DFT results

formula & symmetry & system & measured & method & remark & result \\
\hline
trigonal calcium manganese antimonide (CaMn$_{2}$Sb$_{2}$) & P$\bar{3}$m1 & +3% equibiaxial strain in (0001), other strain components zero & unstrained CaMn2Sb2 (trigonal CaAl2Si2-type, P-3m1): ordered moment 2.8 μB (for Mn, neutron diffraction) & PBEsol & not the ground state & density of states within about 0.2 eV of the Fermi level 1.261 states/eV per atom; spin polarisation near the Fermi level -48.19 %; largest spin moment on one atom 3.329 μB; mean in-plane stress, positive in tension 2.035 GPa \\
orthorhombic Y$_{4}$GeBiSe$_{2}$ & Imma & Imma ordering, 46% unlike pairs & - & GAM & - & calculated band gap 0.0 eV \\
monoclinic C$_{4}$O$_{2}$Te$_{4}$ & P2$_{1}$/c & - & - & LDA & doubtful: it includes the strain energy of another functional's geometry & formation energy 0.3 eV/atom \\
CH4N2Se & Pmc21 & - & - & evGW0@r²SCAN & - & calculated band gap 5.6 eV \\